First-principles data

Calculations on BeSe2 (Pnnm, No. 58) (external pressure of 2 GPa) with rMS-RPBEl yield a computed Eg of 0.51 eV.
Calculations on Pt7In (Fm-3m) with LAK yield a computed Eg of 0.00 eV.
Calculations on CS2 (Pnma) with HSE06+D3 yield a volume of 29.8 Å³/atom.
With PET-OMAD-S (machine-learned potential), we obtain for Ca5Mg4Al (P4/mmm, No. 123) (remark: without LO-TO splitting) a maximum zone-center phonon frequency (no LO-TO splitting) of 212 cm^-1.
Calculations on SrN6 (Fddd) with PBEsol+D3(BJ) yield a volume of 14.2 Å³/atom.
With HSE06+D3, we obtain for SbSe2 (C2/m, No. 12) ((001) biaxial strain, ε∥ = +2%, ε⊥ = 0) (remark: doubtful: the result may have an error that comes from the set-up or the analysis) a maximum first-shell bond length around selenium of 2.898 Å.
Calculations on MoCo3Si5 (I-4m2, No. 119) with DFT-PBEsol yield a wavenumber of the lowest-lying optical phonon at the Brillouin zone centre (negative if imaginary) of 141.7 cm^-1.
With DFT-PBEsol, we obtain for Au3NbSeTe3 (R3m, No. 160) (remark: doubtful) an average ε∞ of 10.74 and an isotropically averaged refractive index n(λ → ∞) of 3.277.
Calculations on Li2C2N2SeS (P1) (P1 order with 67% unlike pairs) with r2SCAN+SOC (remark: doubtful: it includes the strain energy of another functional's geometry) yield a ΔE vs. Pm order of -0.416 meV atom⁻¹.
Calculations on C2H2N6O4 (P21/c, No. 14) (external pressure of 1.5 GPa) with SevenNet-0+D3(BJ) (machine-learned potential) yield a wavenumber of the lowest-lying optical phonon at the Brillouin zone centre (negative if imaginary) of 32.21 cm^-1.
Calculations on B3Al3As2Sb4 (P3m1, No. 156) with DFT-r2SCAN yield a ρ of 4.706 g cm⁻³, a ⟨dNN⟩ of 2.350 Å, a unit-cell edge length a of 3.911 Å, a lattice constant c of 19.99 Å and a B-site bond length averaged over the 4 nearest neighbours of 2.322 Å.
With HSE06+D3, we obtain for CO2 (Pnma, No. 62) a volume of 15.3 Å³/atom. Experiment gives CO2 (Pa-3) a volume of 14.82 Å³/atom (150 K, diffraction).